GGA-PBEsol run on ordered Al₀.₈Ga₀.₂N [R3m], neutral Al vacancy (site 2 of 4), 40-atom cell, from the pure elements finished: defect formation enthalpy ΔH_f = 9.2 eV
PET-OMat-S+D3(BJ) (machine-learned potential) run on (010)-oriented Na₂LaLuS₄ surface [C2/m], 10.1 Å film finished: surface formation energy = 1.0 J/m^2
optB86b-vdW run on Zr₂Ag, film, in (001) orientation,, about 12 Å thick, with Ti for the outermost Zr (remark: doubtful) finished: DOS near E_F (about ±0.2 eV) = 0.821 states/eV per atom, spin polarization near E_F = 27.52 %
DFT-LDA run on ordered Hf₀.₈Ti₀.₂S₂ [P1̄], neutral S vacancy (site 2 of 5), 30-atom cell, from the pure elements (remark: doubtful: it includes the strain energy of another functional's geometry) finished: defect formation enthalpy ΔH_f = 3.4 eV
r2SCAN meta-GGA run on ordered Hf₀.₅Ti₀.₅O₂ [P2₁2₁2], Zr-for-Hf substitution, 1 in 4 (remark: doubtful: two programs disagree under PBEsol) finished: energy of substitution = 0.5 eV
PET-OMat-S (machine-learned potential) run on Ag₂CuNiAu₄Sn₄ [C2/m] finished: v_t (polycrystal) = 1.269 km s⁻¹, θ_D from the mean sound velocity = 157.8 K
GGA-PBEsol run on Pb₃C₂Ge [P3m1] finished: lattice parameter a = 3.908 Å, c = 10.11 Å, density = 8.918 g/cm^3, mean nearest-neighbour (NN) spacing = 2.359 Å, min. internuclear distance = 2.265 Å
GGA-PBE run on (100)-oriented ordered Sn₀.₅Si₀.₅O₂ surface [P4̄2₁m], 9.1 Å film finished: mean nearest-neighbour (NN) spacing = 1.766 Å, height difference between the highest and lowest nuclei in the film = 8.813 Å, min. internuclear distance = 1.640 Å
GGA-PBEsol run on CoAgIr [Imm2] finished: lattice parameter a = 2.692 Å, unit-cell edge length b = 3.531 Å, c = 8.844 Å, density = 14.18 g/cm^3, mean nearest-neighbour (NN) spacing = 2.552 Å, min. internuclear distance = 2.483 Å
GGA-PBEsol run on Si₄GeC₃ [P4̄3m] finished: bulk modulus B = 162 GPa
HSE06@PBE run on SnGeSeTe [Pmc21], sheet, 2 layers finished: calculated E_g (direct) = 1.342 eV
rev-vdW-DF2 run on FeGa₂S₄ [P3̄m1] finished: DOS near E_F (about ±0.2 eV) = 0.612 states/eV per atom, spin polarization near E_F = -47.75 %, largest local magnetic moment (spin contribution) = 3.237 μ_B
GGA-PBE run on rutile TiO2 [P42/mnm] finished: atomic volume = 11 Å³ per atom [measured: volume 10.39 Å³/atom (300 K, diffraction)]
GGA-PBE run on TaTe4 [P4/mcc], (100) surface, 13.2 Å film finished: surface formation energy = 0.1 J/m^2
GGA-PBEsol run on (100)-oriented BaSrBi surface [Imm2], 10.3 Å film finished: mean nearest-neighbour (NN) spacing = 3.424 Å, height difference between the highest and lowest nuclei in the film = 9.157 Å, min. internuclear distance = 3.242 Å
HSE06@PBE run on InAlGa2P4 [Cm], (010) surface, 5.9 Å film finished: E_vac − E_VBM = 6.1 eV
GGA-PBEsol run on GaAl4As5 [I-4], (100) surface, 9.0 Å film finished: conduction band minimum below the vacuum level = 4.4 eV
GGA-PBEsol run on (100)-oriented LiAgF₂ surface [Pmn2₁], 6.3 Å film finished: E_vac − E_VBM = 6.3 eV
HSE06@PBE run on MgCd₂Zn₃O₆, film, in (101̄0) orientation,, about 10 Å thick ({11-20} on the underlying hexagonal axes) finished: calculated bandgap = 2.6 eV
DFT-LDA run on In6Ga6Te2SSe9 [P31m] (remark: doubtful: it includes the strain energy of another functional's geometry) finished: formation energy referenced to the P3m1 phases of In₂Ga₂SSe₃ and In₂Ga₂TeSe₃ = -5.465 meV atom⁻¹
optB88-vdW run on (112̄0)-oriented GaAlNAs surface [P3m1], 5.4 Å film finished: conduction band minimum below the vacuum level = 4.9 eV
GGA-PBE run on Mg₃CdZn₂O₆ [P3m1], neutral Mg on the Zn site (site 1 of 2), 36-atom cell, from the pure elements finished: defect formation enthalpy ΔH_f = -2.4 eV
PET-OMat-S (machine-learned potential) run on BaPbV₂Se₆ [P6̄m2] finished: atomic volume = 25 Å³ per atom
GGA-PBEsol run on 8H-ZnS [P63mc], As substituting for S (site 2 of 4), 1 in 24 finished: lattice parameter a = 3.783 Å, c = 24.88 Å, mean distance between the dopant and its 4 nearest neighbours = 2.381 Å, per-atom volume change ΔV/V_0 = 0.628 %
MEAM (force field) run on Cu [Fm-3m], (110) surface, 5.0 Å film finished: surface formation energy = 1.4 J/m^2 [measured: Cu (Fm-3m): mean surface energy 1.72 J/m² (polycrystal)]
GGA-PBE run on AlB2-type TaB2 [P6/mmm], neutral N interstitial, under +0.75% of biaxial strain in the (0001) plane, 24-atom cell finished: maximum displacement of a host atom from its unrelaxed position = 0.298 Å
GGA-PBE run on low cristobalite (SiO₂), (001) surface, 7.1 Å film finished: conduction band minimum below the vacuum level = 4.6 eV [measured: SiO2 (amorphous): electron affinity 0.9 eV (298 K)]
r2SCAN meta-GGA run on ScGe2SbTe5 [P3m1], neutral Te vacancy (next to 6 Ge), 36-atom cell finished: calculated energy of the lowest unoccupied state relative to the highest occupied state = 0.252 eV
PET-OMat-S+D3(BJ) (machine-learned potential) run on AsPS₃ [P2₁/c] finished: E_form = -0.2 eV per atom
CHGNet 0.3.0+D3(BJ) (machine-learned potential) run on (112̄0)-oriented Al₂GaP₂As surface [P3m1], 5.9 Å film finished: surface formation energy = 0.7 J/m^2
DFT-LDA run on Mo₄TeSeS₆, ultrathin sheet (remark: doubtful) finished: E_vac − E_VBM = 5.6 eV
DFT-LDA run on SnPtS₄ [P2/m], ultrathin sheet, 2 layers finished: E_vac − E_VBM = 6.3 eV